With G0W0 from r2SCAN, plus r2SCAN's shift by spin-orbit coupling, we obtain for cubic perovskite potassium tantalate (at the r²SCAN equilibrium geometry) a calculated least direct gap of 4.40 eV. In the lab, it shows a smallest direct gap of 4.15 eV (295 K, spectroscopic ellipsometry).
Calculations on monoclinic Ga4Se7Sn (Pc, #7) (r2SCAN+rVV10 optimized structure) with PBE0 yield a calculated band gap of 3.26 eV. Measurements on it find a band gap of 2.55 eV.
With r2SCAN, Reuss's bound, as under hydrostatic pressure, we obtain for rhombohedral manganese bismuth telluride (R-3m, #166) a bulk modulus of 19 GPa.
Calculations on hexagonal Mn5Si3 (P63/mcm) with revPBE yield a spin moment of Mn of 2.81 μB. In the lab, it shows an ordered moment of 2.3 μB (for Mn, the largest of the sites' moments).
With HSE06 hybrid DFT, we obtain for Ba2BiInSe5 (Cmc21) (on the r2SCAN+rVV10 structure) a calculated least direct gap of 2.09 eV.
With OFR2, we obtain for hexagonal Au2Nb (P6/mmm, #191) a volume of 16.9 Å³ per atom. As measured, it has a volume of 16.69 Å³/atom (diffraction).
Calculations on zincblende zinc sulfide with r2SCAN meta-GGA yield an energy of formation of -0.99 eV per atom. Experimentally, it has a formation enthalpy of -49.2 kcal/mol (zinc blende, 298 K).
Calculations on rocksalt lithium chloride (Fm-3m, #225) with rev-vdW-DF2 yield a volume of 16.6 Å³ per atom. When LiCl (Fm-3m) is measured, the volume is 17.00 Å³/atom (diffraction).
Calculations on Ni2VGa (Fm-3m) with revPBE yield a spin moment of Ni of 0.00 μB and a spin moment of V of 0.00 μB.
Calculations on tetragonal gold(I) iodide (P42/ncm, #138) with revPBE+D3 yield a lattice constant a of 4.232 Å and a lattice constant c of 13.593 Å. In the lab, it shows a = 4.36 Å (AuI type, tetragonal).
Calculations on Rh2Si (Pnma) with r2SCAN meta-GGA yield a cohesive energy of 5.91 eV per atom.
Calculations on LaVO4 (P21/c) with revTPSS yield a volume of 13.9 Å³ per atom. Experimentally, it has a volume of 13.91 Å³/atom (diffraction).
With r2SCAN+D3, we obtain for CsCl-type CoHf a volume of 15.7 Å³ per atom. In experiments on it, the volume is 15.84 Å³/atom (diffraction).
Calculations on α-NaVO3 (C2/c) with HSE06+D3 yield an energy of formation of -2.35 eV per atom. Measurements on it find a formation enthalpy of -1148 kJ/mol (298 K, Barin's thermochemical tables).
With r2SCAN meta-GGA, we obtain for B2 CoAl (Pm-3m) a lattice constant a of 2.827 Å. Measurements on it find a = 2.864 Å (β, CsCl type).
With rVV10, we obtain for PrB6 (Pm-3m) a volume of 10.2 Å³ per atom. In experiments on it, the volume is 10.00 Å³/atom (diffraction).
With revPBE+D3, we obtain for rhombohedral thallium bismuth telluride (R-3m, #166) a lattice constant a of 4.483 Å and a lattice constant c of 23.278 Å. Experiment gives it a = 4.509, c = 23.13 Å (F5_1).
Calculations on cubic cesium silver bismuth bromide with LAK yield a lattice constant a of 11.472 Å. Experimentally, it has a = 11.29 Å (293 K, powder X-ray diffraction).
With DFT (PBEsol), we obtain for orthorhombic sodium nitrite (Imm2, #44) a lattice constant a of 3.562 Å, a lattice constant b of 5.412 Å and a lattice constant c of 5.527 Å. Experimentally, it has a = 3.665, b = 5.358, c = 5.67 Å (diffraction, on the paper's own axes).
With RPA, we obtain for α-VIr (Cmmm) (on the r2SCAN structure) an energy of formation of -0.59 eV per atom.
With revPBE, we obtain for OsSb2 (Pnnm) an energy of formation of 0.02 eV per atom. Experimentally, it has a formation enthalpy of -22.2 kJ/mol (powder, high-temperature direct synthesis calorimetry).
With BLYP, we obtain for YbVO4 (I41/amd) a volume of 13.8 Å³ per atom. In the lab, it shows a volume of 12.87 Å³/atom (diffraction).
Calculations on Ru2Ge3 (P-4c2) with r2SCAN meta-GGA yield an energy of formation of -0.31 eV per atom.
With rev-vdW-DF2, we obtain for stannite-type CZTSe (remark: without LO-TO splitting) a top optical phonon of 217 cm⁻¹. Experimentally, Cu2ZnSnSe4 (I-4) has a highest zone-centre phonon of 236 cm⁻¹ (powder, Raman).